When Mg2AuInS4 (space group No. 121) is calculated with r2SCAN meta-GGA, the atomic volume is 23.3 Å3/atom. We ran r2SCAN meta-GGA on InGaAlSb3 (space group No. 8) (-1.5% uniaxial strain along [001]) and found that its atomic volume is 30.9 Å3/atom. When ScWF6 (space group No. 225) is calculated with mBEEF, the atomic volume is 16.8 Å3/atom. When RuCu4Ni (space group No. 38) is calculated with DFT (PBEsol), the ΔE_f is 0.14 eV per atom. We ran PBEsol+DMFT on MnFe4 (space group No. 12) (+2.4% biaxial strain in the (001) plane) and found that its max. long-lived d moment (PM state) is 2.058 μ_B and its largest instantaneous d-electron local moment is 2.756 μ_B. We ran HSE06 hybrid DFT on Y4GaInN6 (space group No. 12) and found that its calculated smallest direct gap is 2.463 eV. When Rb2GeBr2I2 (space group I4/mmm) (-1% biaxial strain in the (001) plane) is calculated with HSE06 hybrid DFT, the atomic volume is 39.9 Å3/atom. We ran SOGGA on Zr2CdAl (space group No. 123) (on the lattice of Zr2ZnAl) and found that its DOS near E_F (about ±0.2 eV) is 0.801 states/eV per atom and its average Fermi velocity is 3.535 10⁵ m/s. When Y6WO12 (space group No. 148) (+1% uniaxial strain along [0001]) is calculated with r2SCAN meta-GGA, the atomic volume is 13.6 Å3/atom. In the lab, unstrained Y6WO12 (R-3) shows a volume of 13.45 Å³/atom (diffraction). When Ti6PtAl2 (space group No. 189) is calculated with r2SCAN meta-GGA, the DOS near E_F (about ±0.2 eV) is 0.889 states/eV per atom. We ran MACE-MPA-0+D3(BJ) (machine-learned potential) on NbOBrI2 (space group C2/m) (+0.5% biaxial strain in the (010) plane) and found that its E_strained − E_unstrained is 0.148 meV/atom and its mean biaxial stress (tension positive) is 0.150 GPa. When Hf2Co3NiSi4 (space group No. 21) is calculated with DFT (PBEsol), the bulk modulus is 201 GPa. We ran PBEsol+DMFT on VTi5C6 (space group No. 12) (-0.75% biaxial strain in the (100) plane) and found that its max. long-lived d moment (PM state) is 0.114 μ_B, its largest instantaneous d-electron local moment is 1.697 μ_B and its quasiparticle mass enhancement is 1.085. When Ba7FeBi2O2 (space group No. 139) is calculated with r2SCAN meta-GGA (remark: doubtful), the DOS near E_F (about ±0.4 eV) is 0.395 states/eV per atom and the spin polarization around the Fermi energy is -2.44 %. We ran rSCAN on AcFeO6Br (space group No. 149) (on the lattice of AcFeO6I) (remark: doubtful) and found that its DOS near E_F (about ±0.2 eV) is 0.440 states/eV per atom, its spin polarization around the Fermi energy is -11.77 % and its maximum local spin moment is 2.571 μ_B. We ran PET-OMat-S (machine-learned potential) on V3W3RhGa (space group R3) and found that its Hill shear modulus is 100.1 GPa, its aggregate Young's modulus Y (VRH) is 261.7 GPa, its second-order elastic constant C11 is 355.0 GPa, its second-order elastic constant C12 is 155.4 GPa, its second-order elastic constant C13 is 169.8 GPa and its second-order elastic constant C33 is 332.5 GPa. We ran DFT-LDA on SrPt2B2 (space group No. 70) and found that its DOS near E_F (about ±0.2 eV) is 0.436 states/eV per atom. We ran rVV10 on ZrTi4Se10 (space group P-3m1) (at 1 GPa) and found that its atomic volume is 22.5 Å3/atom. We ran r2SCAN meta-GGA on La3LuBiSb3 (space group Amm2) (+1.5% biaxial strain in the (001) plane, other dimensions held) and found that its average distance from each atom to its closest neighbor is 3.222 Å, its distance from bismuth to the closest atom in its first coordination shell is 3.207 Å and its maximum first-shell Bi–neighbour separation r_max is 3.356 Å. We ran MS-B86bl on Pb6Cd2TeSSe6 (space group No. 107) and found that its calculated band-gap energy is 0.00 eV. When HfTiS3Se (space group No. 8) (on the lattice of HfZrS3Se) is calculated with HSE06+D3(BJ), the calculated smallest direct gap is 1.204 eV. We ran HSEsol on Sc4PtNi2Ga (space group R-3m) and found that its bulk modulus is 121 GPa. When Sc6TeO12 (space group No. 148) is calculated with DFT (PBEsol), the calculated smallest direct gap is 3.444 eV. When Sr2HfZrF12 (space group No. 21) is calculated with DFT (PBEsol), the calculated band-gap energy is 6.68 eV.